Computed values

Task: estimate the DFT-PBEsol result for Ge$_2$SnSe$_2$Te [#44].
Answer: enthalpy of formation -0.24 eV/atom

Task: estimate the SevenNet-0 (machine-learned potential) result for YBa2Cu3O7 [Pmmm].
Answer: enthalpy of formation -1.85 eV/atom
Measurements on it find a formation enthalpy of -2660 kJ/mol (solution calorimetry).

Q: What does DFT-PBE give for ordered Sn$_{0.3125}$Ge$_{0.3125}$Si$_{0.375}$ [#8] (remark: doubtful: it includes the strain energy of another functional's geometry)?
A: The enthalpy of formation is 0.15 eV/atom.

Task: estimate the DFT (LDA) result for ordered Mg$_2$Sn$_{0.5}$Si$_{0.5}$O$_4$ [#216] (remark: doubtful: it includes the strain energy of another functional's geometry).
Answer: enthalpy of formation -2.80 eV/atom

Q: What does PBEsol+D3(BJ) give for Cd$_5$MgS$_5$Se [#157] (remark: doubtful: it includes the strain energy of another functional's geometry)?
A: The enthalpy of formation is -0.76 eV/atom.

Q: What does DFT-PBEsol give for ordered Hf$_{0.75}$Zr$_{0.25}$O$_2$ [#47]?
A: The enthalpy of formation is -3.59 eV/atom.

Q: What does PET-MAD-S 1.6+D3(BJ) (machine-learned potential) give for ordered AlSe$_{0.5}$S$_{0.5}$ [#187]?
A: The enthalpy of formation is -0.93 eV/atom.

Task: estimate the rev-vdW-DF2 result for ZrTi$_3$NbN$_5$ [#107] (remark: doubtful: it includes the strain energy of another functional's geometry).
Answer: enthalpy of formation -1.75 eV/atom